DFT results

Q: What does r2SCAN give for Ir2Y3 (I4/mcm, no. 140)?
A: The V/N is 22.7 Å³ per atom.

Task: estimate the r²SCAN+rVV10 result for the (103) surface of Ge2SeS (P21/m) (ending in Se over S, from the bulk band edges).
Answer: ionisation energy 5.47 eV
In experiments on Ge2SeS (alloy, Pnma), the ionisation energy is 5.6 eV (XPS).

Task: estimate the DD-RSH-CAM result for the point defect V(N) in P2N6H10S (P2_1/c, no. 14) (remark: further charges may be stable).
Answer: (+1/-1) CTL above the VBM 3.87 eV and (+1/-1) CTL below the CBM 3.44 eV

Task: estimate the r2SCAN result for the (010) surface of ZrRh (Cmcm) (ending in Rh over Zr).
Answer: directionally averaged tensile surface stress 2.9 N/m

Task: estimate the r2SCAN result for a (10-11)-oriented surface of RuCa3O6 (R-3, no. 148) (top layer CaO, then O and, on the other side, top layer O, then Ca).
Answer: mean E_surf 0.99 J/m² and isotropic part of the mean tensile surface stress -0.3 N/m

Task: estimate the HSE06 result for a Ti(Hf)-Sr(Hf) pair in monoclinic hafnium(IV) oxide (remark: the host may rearrange around Sr_Hf–Ti_Hf(+1); a lower state of Sr_Hf–Ti_Hf(+1) may be missing; shallow levels aren't counted).
Answer: most positive stable charge state 1 e

Q: What does HSE06 give for the point defect Te(Zn) in ordered ZnTe0.5Se0.5 (R3m, no. 160) (3a site at (0, 0, 0))?
A: The (+2/+1) CTL above the VBM is 0.25 eV, the (+2/+1) CTL below the CBM is 1.29 eV, the (+1/0) CTL above the VBM is 0.60 eV, the (+1/0) CTL below the CBM is 0.94 eV, the (0/-1) CTL above the VBM is 1.16 eV and the (0/-1) CTL below the CBM is 0.39 eV.

Task: estimate the r2SCAN result for migration of the Cl(O)–V(O) pair in rutile tin(IV) oxide (charge state +3) (remark: this method missed its lab check).
Answer: activation energy for 3D migration 1.84 eV

Q: What does r²SCAN with HSE06 band edges give for Sr vacancy in Sr2CrN3 (P-1) (site 2i at 0.34 0.56 0.3) (remark: further charges may be stable)?
A: The number of unpaired spins in charge state -1 is 1 and the number of unpaired spins in charge state -2 is 0.00.

Q: What does r2SCAN give for a (01-12)-oriented surface of molybdenum triboride (R-3m, no. 166) (top layer half a layer of B, then MoB2)?
A: The directionally averaged tensile surface stress is 1.6 N/m.

Q: What does r2SCAN give for the (20-1) surface of Sc2WMn3 (C2/m) (ending in half a plane of W over Sc)?
A: The directionally averaged tensile surface stress is 0.8 N/m.

Task: estimate the r²SCAN with HSE06 band edges result for the point defect Nb(Sc) in Nb3Sc11O24 (P1, no. 1) (1a site at (0.51, 0.51, 0.5)) (remark: further charges may be stable).
Answer: number of unpaired spins in charge state +2 0.00 and number of unpaired spins in charge state +1 1